Calculated properties

Compound, Space group, Case, Method, Remark, Result, measured
stishovite (silicon(IV) oxide), -, "(100) facet, 10.5 Å thick film", r2SCAN+rVV10, -, calculated Eg^dir 5.462 eV, "bulk SiO2 (P42/mnm): optical gap 8.75 eV (single crystal, 290 K, optical absorption threshold)"
scheelite lanthanum orthoniobate(001), -, 11.7 Å thick film, TPSS, doubtful: it includes the strain energy of another functional's geometry, γ_surf 0.62 J m-2, -
TaHfN₂(112̄0), "P6̄m2, No. 187", 7.5 Å thick film, DFT (PBE), doubtful: it includes the strain energy of another functional's geometry, γ_surf 2.44 J m-2, -
Ti4Pt4SnPb3, P-43m, -, DFT (PBE), -, calculated bandgap 0.82 eV, -